Computed values

According to DFT (r2SCAN), InCd₂Ca₃ in P4/mmm has a magnetic moment of 0.0 μB/atom. According to r²SCAN+rVV10, Cs2TiOF4 in P4/nmm has a theoretical density of 3.99 g/cm^3, a formation energy with respect to competing phases of 6 meV per atom and a cohesive energy of 5.01 eV per atom. According to r²SCAN+U, GaCoLa₂O₆ in R3̄ has a theoretical density of 7.34 g/cm^3. According to a fit to the RPA's screening (on r²SCAN's bands), MgGeN₂ in I4̄2d has an inverse range of the dielectric screening of 1.38 Å⁻¹. According to DFT (r2SCAN), Ta₄N₅ in I4/m has a theoretical density of 13.12 g/cm^3, a formation energy with respect to competing phases of 50 meV per atom, a cohesive energy of 7.43 eV per atom and an electronic DOS g(E_F) of 0.16 per eV per atom. According to r²SCAN+rVV10, Th₂Tl₃NaTe₆ in C2/m (remark: without LO-TO splitting) has a highest Γ-point phonon frequency of 146 cm-1. According to r²SCAN, for the best-conducting or the mean polarisation, Cd₂PtLi₂ in R3̄m (wavelength: 633, thickness: 10) has a lowest plasmon energy (best-conducting or mean polarization) of 6.59 eV. At the derived from perturbation theory for the dielectric response (r²SCAN) level, cubic perovskite TaKO₃ shows a largest principal refractive index of 2.21 and a maximum principal value of the tantalum Born effective charge tensor of 8.54 e. At the r²SCAN+rVV10 level, Ca₂Si₂I in R3̄m shows a transport spin polarization (negative if minority spins dominate) of 0.0 %. At the anisotropic Eliashberg theory in r²SCAN level, Mo2CuBe3 in R-3m shows a r2SCAN superconducting critical temperature from the anisotropic Eliashberg equations of 0.7 K. At the r²SCAN+rVV10 level, CsCd4As2I3 in P-4m2 shows an average volume per atom of 36 Å^3/atom. At the DFT-PBEsol level, Cu2SbSe4 in I-42m shows a magnetic moment of 0.0 μB/atom. According to DFT-PBEsol, Bi₂Pd₂Ba₃S in P6₃/mmc has a theoretical density of 7.19 g/cm^3 and an electronic DOS g(E_F) of 0.58 per eV per atom. At the r²SCAN+rVV10 level, chalcopyrite AlCuTe₂ shows a lowest optical phonon frequency at Γ of 60 cm-1 and a highest Γ-point phonon frequency including LO–TO splitting of 334 cm-1. At the DFT-PBEsol level, Hf₂MgN₃ in R3m shows an average volume per atom of 12 Å^3/atom. At the DFT (r2SCAN) level, AlPtNb₂ in F4̄3m shows a magnetic moment of 0.2 μB/atom. When WO3 (P21/c) is measured, the volume is 13.24 Å³/atom (diffraction). According to DFT (r2SCAN), WO₃ in Ima2 has an average volume per atom of 14 Å^3/atom. According to DFT (r2SCAN), TaTi₂B₄ in Pmm2 has a formation energy with respect to competing phases of 19 meV per atom. According to DFT (r2SCAN), Na5AgBiAs in P-6m2 has an average volume per atom of 26 Å^3/atom. At the r²SCAN+rVV10 level, ZrSeS in P3̄m1 shows an average volume per atom of 24 Å^3/atom. According to DFT (r2SCAN), C15 Pt₂Ca has a theoretical density of 12.76 g/cm^3, a formation energy with respect to competing phases of -99 meV per atom, a cohesive energy of 5.51 eV per atom and an electronic DOS g(E_F) of 0.68 per eV per atom. According to DFT (r2SCAN), LiPt2Be in R-3m has a magnetic moment of 0.0 μB/atom. At the r²SCAN+rVV10 with independent particles and HSE06's gap, at long wavelengths level, KBr2Cl in P2/m (gap: HSE06, wavelength: 589, thickness: 500) shows an index of refraction n(λ → ∞) at the independent-particle level of 2.03 and an independent-particle birefringence Δn in the long-wavelength limit of 1.223. At the DFT-PBEsol level, Cr4AlB4 in Immm shows an average linear CTE at 300 K from full quasi-harmonic PBEsol calculations of 6.3 ×10⁻⁶ K⁻¹ and a fraction of the positive contribution to thermal expansion canceled by modes with negative Grüneisen parameters at 300 K (PBEsol) of 0.0 %.